DFT results

With DFT (PBEsol), we obtain for an iron atom occupying a silicon lattice site (Fe_Si) (6-fold site) in gamma-silicon nitride (Fd-3m) (x_Fe = 16.7%) a net μ_spin per cell of 2 μB and a largest single-site spin moment (m_max) of 1.721 μB. Calculations on the (001) surface of RuO2 (P42/mnm) (7.8 Å film) with DFT (PBE) yield an electronic density of states near the Fermi level (within about 0.2 eV) of 0.516 states/eV per atom. Calculations on wurtzite Si0.5Ge0.5(11-20) surface (P63mc) (H-terminated 7.8 Å slab) with RPBE yield an electron affinity (EA) of 2.92 eV. With rev-vdW-DF2, we obtain for AlPS4 (I222) a cell length a of 5.576 Å, a b of 5.683 Å and a unit cell dimension c of 9.124 Å. With DFT (PBEsol), we obtain for Cs2SnBrI5 (I4mm) a calculated largest E_g near the Fermi energy of 1.951 eV and a calculated gap between the highest occupied and lowest unoccupied levels of 0.019 eV. When Cs2SnBrI5 (alloy, Fm-3m) is measured, the optical gap is 1.38 eV (film, UV-vis-NIR absorption edge). Calculations on a tantalum atom occupying a hafnium lattice site (Ta_Hf) (site 2 of 3) in Hf5Zr (P-6m2) (1 out of 20) with DFT (PBE) (remark: doubtful: it includes the strain energy of another functional's geometry) yield an energy of substitution of 0.47 eV. Calculations on MgSiO3 (R3c) with DFT-LDA yield a calculated band gap of 4.90 eV. Measurements on MgSiO3 (enstatite, Pbca) find a band gap of 8.8 eV (300 K, normal-incidence specular reflectance). With WC, we obtain for ordered Ga0.5Al0.5As(11-20) surface (P3m1) (film thickness 4.0 Å) an ionization potential (IP) of 5.52 eV. With DFT (PBEsol), we obtain for NbW(010) surface (Cmmm) (film thickness 11.2 Å) (remark: doubtful: it includes the strain energy of another functional's geometry) a surface energy per unit area of 2.92 J/m2. With HSE06 hybrid DFT, we obtain for a (11-20)-oriented slab of ordered Sc0.5In0.5N (t_film ≈ 8 Å, surface ∥ parent {110}_cubic) an ionization potential (IP) of 4.43 eV. Calculations on the (001) surface of LaNbO4 (I41/a) (5.9 Å film) with DFT (PBEsol) yield an ionization potential (IP) of 6.62 eV. With DFT (PBE), we obtain for FeCoPt6Ni4 (I4/mmm) a magnetic moment of 0.79 Bohr magnetons per atom.